Computed values

DFT-HSE06 predicts that corundum-type Ti2O3 in R-3c has a calculated minimum direct band gap of 0.51 eV.
In the lab, MgWO4 (P2/c) shows a band gap of 4.06 eV (wolframite, monoclinic). DFT-HSE06 predicts that wolframite-type MgWO4 in P2/c has a calculated minimum direct band gap of 4.94 eV.
DFT-HSE06 predicts that Ba₂MoO₅ in P1 has a calculated minimum direct band gap of 4.05 eV, a calculated fundamental gap including spin–orbit effects of 3.90 eV, a density ρ of 4.77 g/cm3 and an energy relative to competing phases of 36 meV/atom.
DFT-HSE06 predicts that InCrO₃ in R3c has a calculated minimum direct band gap of 3.70 eV.
DFT-HSE06 gives SrIr₂O₆ in P-31m a calculated minimum direct band gap of 1.37 eV.
DFT-r2SCAN predicts that Sc₆IrO₁₂ in R-3 has a calculated minimum direct band gap of 1.42 eV.
As measured, SiS2 (orthorhombic, Ibam) has a density of 2.02 g/cm³. HSE06+D3 predicts that SiS₂ in P4₂/nmc has a calculated minimum direct band gap of 2.89 eV, a density ρ of 2.55 g/cm3 and an energy relative to competing phases of 45 meV/atom.
Experimentally, MgMoO4 (C2/m) has a band gap of 4.97 eV (single crystal, optical absorption edge). DFT-HSE06 predicts that wolframite-type MgMoO₄ has a calculated minimum direct band gap of 3.95 eV.
DFT-HSE06 gives Tl₃NdS₃ in P2₁/m (remark: 4f levels left out) a calculated minimum direct band gap of 2.12 eV and a calculated fundamental gap including spin–orbit effects of 1.62 eV.
DFT-HSE06 gives Mg2SeS in I-42d a calculated minimum direct band gap of 4.00 eV and a calculated fundamental gap including spin–orbit effects of 3.93 eV.
DFT-HSE06 predicts that ZnHfN₂ in P3m1 has a calculated minimum direct band gap of 3.78 eV and a calculated fundamental gap including spin–orbit effects of 3.31 eV.
DFT-HSE06 gives Ba₃ZnSb₂O₉ in P6₃/mmc a calculated minimum direct band gap of 4.13 eV.
DFT-HSE06 gives Ge₂VO₆ in C2/c a calculated minimum direct band gap of 2.85 eV, a density ρ of 4.27 g/cm3 and an energy relative to competing phases of 63 meV/atom.
DFT-HSE06 gives O-form P₂O₅ a calculated minimum direct band gap of 7.63 eV.
DFT-HSE06 predicts that ZnHf(BO₃)₂ in R-3 has a calculated minimum direct band gap of 6.66 eV and a calculated fundamental gap including spin–orbit effects of 6.55 eV.
DFT-HSE06 predicts that NaHoGeO₄ in Pnma (remark: 4f levels left out) has a calculated minimum direct band gap of 5.65 eV.
DFT-HSE06 gives brannerite-type MgV₂O₆ in C2/m a calculated minimum direct band gap of 4.07 eV.
DFT-HSE06 gives GeAs4Se7 in P-3m1 a calculated minimum direct band gap of 0.74 eV.
DFT-HSE06 predicts that BaCaSi in Pnma has a calculated minimum direct band gap of 0.64 eV and a calculated fundamental gap including spin–orbit effects of 0.64 eV.
DFT-HSE06 predicts that AgTaN₂ in I-42d has a calculated minimum direct band gap of 3.12 eV.
DFT-HSE06 gives Sr₃WO₆ in R-3 a calculated minimum direct band gap of 4.77 eV.
DFT-HSE06 gives CdGeN₂ in Pna2₁ a calculated minimum direct band gap of 2.24 eV.
When CuAl0.5Ga0.5O2 (alloy, R-3m) is measured, the band gap is 2.84 eV (optical absorption). r²SCAN+rVV10 predicts that Cu2GaAlO4 in P-3m1 has a calculated minimum direct band gap of 2.67 eV and a calculated fundamental gap including spin–orbit effects of 1.73 eV.
In experiments on BiSb3Te6 (alloy, R-3m), the band gap is 0.17 eV (FTIR absorption edge). DFT-HSE06 gives BiSb3Te6 in R3m a calculated minimum direct band gap of 0.59 eV and a calculated fundamental gap including spin–orbit effects of 0.08 eV.
DFT-HSE06 predicts that Ca₅Sb₂Te₂ in C2/m has a calculated minimum direct band gap of 1.12 eV.
DFT-HSE06 gives corundum-type Mg₄Nb₂O₉ a calculated minimum direct band gap of 5.38 eV, a calculated fundamental gap including spin–orbit effects of 5.36 eV, a density ρ of 4.41 g/cm3 and an energy relative to competing phases of -21 meV/atom.
DFT-HSE06 predicts that LiTlTe in P4/nmm has a calculated minimum direct band gap of 1.97 eV and a calculated fundamental gap including spin–orbit effects of 1.19 eV.
DFT-HSE06 gives MgGa₂Te₄ in I-4 a calculated minimum direct band gap of 2.37 eV and a calculated fundamental gap including spin–orbit effects of 1.96 eV.
PBE0 predicts that Sr₃AgMg₈(PO₄)₈ in P-1 has a calculated minimum direct band gap of 3.33 eV, a density ρ of 3.10 g/cm3 and an energy relative to competing phases of 30 meV/atom.
HSE06+D3 gives In₂SiS in I-42d a calculated minimum direct band gap of 1.44 eV, a calculated fundamental gap including spin–orbit effects of 1.42 eV, a density ρ of 4.60 g/cm3 and an energy relative to competing phases of 146 meV/atom.
r²SCANh gives Cd₂Sn₂Sb₃P in C2 a calculated minimum direct band gap of 0.45 eV, a density ρ of 5.56 g/cm3 and an energy relative to competing phases of 19 meV/atom.
DFT-HSE06 predicts that SrMg₂As₂ in P-3m1 has a calculated minimum direct band gap of 2.38 eV and a calculated fundamental gap including spin–orbit effects of 1.85 eV.